Simulation summary

compound  symmetry  case  measured  method  remark  result
HfZrS2Se2  -  sheet, +2% biaxial strain in its plane  -  PET-OMat-S+D3(BJ) (machine-learned potential)  -  energy difference ΔE with respect to the unstrained lattice 8.230 meV per atom; average in-plane stress σ_2D (+ tensile, − compressive) 1.618 N/m
BN (boron nitride)  P6_3/mmc  +1% biaxial strain in (0001), no Poisson relaxation  unstrained BN (hexagonal layered (h-BN), P63/mmc): highest zone-centre phonon = 1365 cm⁻¹ (powder, Raman spectroscopy)  rVV10  without LO-TO splitting  ω_max(Γ) 1275 cm⁻¹
NbCrPbSrO6  F-43m  -  -  MACE-MPA-0 (machine-learned potential)  -  lowest zone-center optical phonon frequency (negative if imaginary) -122.0 cm⁻¹
wurtzite boron monophosphide  -  -  BP (F-43m): band gap = 2.0 eV (298 K)  r²SCAN+rVV10  -  theoretical bandgap 1.14 eV
InScN2  P4/mmm  -1.5% [100] uniaxial strain, lateral dimensions fixed  -  DFT (PBEsol)  -  average distance from each atom to its closest neighbor 2.260 Å; shortest N nearest-neighbour distance 2.260 Å; maximum first-shell N–neighbour separation r_max 2.304 Å
H4NF  P6_3mc  -  volume = 10.17 Å³/atom (diffraction)  DFT-LDA  -  volume per atom 9.6 A^3/atom
BiKO2  R-3m  -  BiKO2 (C2/c): volume = 18.92 Å³/atom (diffraction)  PBE+D3  -  volume per atom 17.9 A^3/atom
Al3InN4  Cm  +1.5% uniaxial strain along [010]  -  GW (G0W0 from PBEsol)  -  theoretical bandgap 3.63 eV
Li18Ga5Si3  P3m1  -  -  r2SCAN meta-GGA  -  density of states within about 0.4 eV of the Fermi energy 0.277 states/eV per atom
ZnHg4Se5  I-4m2  -  -  Stillinger-Weber (force field)  -  lowest zone-center optical phonon frequency (negative if imaginary) 34.48 cm⁻¹
Ru5W4Ti  P4/mmm  with the lattice vectors of TiNb4Ru5  -  r2SCAN meta-GGA  -  average distance from each atom to its closest neighbor 2.711 Å; mean W-site bond distance (CN = 14) 2.921 Å
TiSn2O6  C2  -  -  DFT (PBEsol)  -  mean Sn-site bond distance (CN = 4) 2.039 Å
PtSn2S4Se2  -  2D sheet, biaxial in-plane strain ε = -0.8%  -  r2SCAN meta-GGA  -  energy difference ΔE with respect to the unstrained lattice 1.561 meV per atom; average in-plane stress σ_2D (+ tensile, − compressive) -0.819 N/m
MgCaTe4  P2_1/c  -  -  DFT-LDA  doubtful  electron effective mass 1.07 m0
MnMgBr4  -  2D sheet  -  DFT-LDA  -  electron affinity χ 4.69 eV
Zr2Br5Cl3  P1  -  -  PBE+D3(BJ)  -  maximum first-shell Cl–neighbour separation r_max 2.680 Å
LiBrF  I4/mmm  -  -  PET-MAD-S 1.6+D3(BJ) (machine-learned potential)  -  enthalpy of formation -1.93 eV/atom
BiCsO3  Pm-3m  uniaxially strained by -2.4% along [001]  -  DFT (PBEsol)  -  volume per atom 16.1 A^3/atom
TiZr2N3  P2/m  -  -  r²SCAN+rVV10  doubtful: it includes the strain energy of another functional's geometry  relative energy vs. P21/m ordering 8.816 meV per atom
TiHfPbSrO6  I-4  +2% biaxial strain in (100), no Poisson relaxation  -  DFT (PBE)  doubtful  hole eff. mass (directional harmonic avg.) 1.477 m0; energy difference ΔE with respect to the unstrained lattice 8.260 meV per atom; average in-plane stress (tensile positive) 4.130 GPa
BaAl4  I4/mmm  +0.75% uniaxial strain along [001]  -  revPBE+SOC  -  theoretical bandgap 0.00 eV
Zn2AgMn3  Cmmm  -  -  DFT (PBE)  -  total magnetic moment per atom 1.63 μB/atom
Al2ZnSiO6  P-6m2  pressure: 3 GPa  -  PET-OMat-S (machine-learned potential)  -  volume per atom 10.1 A^3/atom
NbWSSe3  P3m1  -  -  rev-vdW-DF2  -  volume per atom 20.6 A^3/atom